DFT results

compound & space group & experiment & theory & calculated VBM–CBM gap [eV] \\
\hline
scandium magnesium hydride Sc₃MgH₆ & P-3m1 & - & DFT (r2SCAN) & 0.0 \\
sodium magnesium carbide Na₂MgC₄ & P4₂/nmc & - & DD-r²SCANH & 7.2 \\
potassium copper fluoride K₇CuF₉ & C2/m & - & DFT (r2SCAN) & 2.4 \\
thallium manganese palladium fluoride Tl₂MnPdF₆ & P4/mmm & - & hybrid DFT (HSE06) & 3.0 \\
NiSn₂ intermetallic & Fm-3m & - & DFT (r2SCAN) & 0.0 \\
MnRhP & Pnma & - & DFT-PBE & 0.0 \\
calcium thioaluminate & Pc & CaAl2S4 (Fddd): band gap = 4.83 eV (single crystal, 13 K, optical absorption) & hybrid DFT (HSE06) & 4.7 \\
silver mercury aluminum iodide AgHgAlI₆ & Fdd2 & - & hybrid DFT (HSE06) & 2.8 \\